{"compound": "monoclinic Cs2K2Cd4AsP3", "space_group": "Cm", "system": "at 1 GPa", "method": "CAM-B3LYP", "computed bandgap energy [eV]": 3.21}
{"compound": "Cu2Sn2AsBiSb2", "space_group": "C2", "method": "r2SCAN meta-GGA", "computed bandgap energy [eV]": 0.00}
{"compound": "monoclinic BiInS3", "space_group": "P21/m", "system": "+1.6% equibiaxial strain in (010)", "method": "r2SCAN meta-GGA", "computed bandgap energy [eV]": 1.71, "measured": "BiInS3 (Pnma): band gap 1.3 eV (film, 500 nm, optical absorption)"}
{"compound": "tetragonal ordered Ca0.25Sr0.75S", "space_group": "P4/mmm", "system": "+1.5% equibiaxial strain in (100)", "method": "DFT (PBEsol)", "computed bandgap energy [eV]": 2.24}
{"compound": "orthorhombic PtRhCuAl3", "space_group": "Pmm2", "method": "r2SCAN meta-GGA", "computed bandgap energy [eV]": 0.00}
{"compound": "tetragonal RbAgC2", "space_group": "P4/mmm", "method": "HSE06 hybrid DFT", "computed bandgap energy [eV]": 3.64}
{"compound": "monoclinic Cu2ZnIn2Se3S2", "space_group": "Cm", "method": "SOGGA11-X", "computed bandgap energy [eV]": 2.96}
{"compound": "tetragonal PbO2 (plumbic oxide)", "space_group": "I4/m", "system": "[110] axis strained uniaxially by -3%", "method": "DSH+SOC", "computed bandgap energy [eV]": 2.26, "measured": "unstrained PbO2 (β, P42/mnm): optical gap 1.7 eV"}
{"compound": "orthorhombic Al3GaP3As", "space_group": "Pmm2", "method": "HSE12", "computed bandgap energy [eV]": 2.31}
{"compound": "tetragonal SrTaNO2", "space_group": "P4mm", "method": "HSE06 hybrid DFT", "computed bandgap energy [eV]": 2.65, "measured": "SrTaNO2 (perovskite, I4/mcm): band gap 2.2 eV"}
{"compound": "triclinic Ru3As7P5", "space_group": "P1", "system": "[010] axis strained uniaxially by +2%", "method": "r2SCAN meta-GGA", "computed bandgap energy [eV]": 0.88}
{"compound": "CaHg2", "space_group": "Imma", "method": "DFT (PBEsol)", "computed bandgap energy [eV]": 0.00}
{"compound": "rhombohedral Ga2SnI6", "space_group": "R3", "method": "PBE0", "computed bandgap energy [eV]": 3.33}
{"compound": "monoclinic ordered Al2Se1.5S1.5", "space_group": "Cm", "system": "[001] axis strained uniaxially by -1%", "method": "EV93", "computed bandgap energy [eV]": 1.86}
{"compound": "hexagonal Mg3Y3IrSi2", "space_group": "P-62m", "method": "SCAN", "computed bandgap energy [eV]": 0.00}
{"compound": "tetragonal SrNiSn2Ge", "space_group": "I4mm", "method": "HISS", "computed bandgap energy [eV]": 0.00}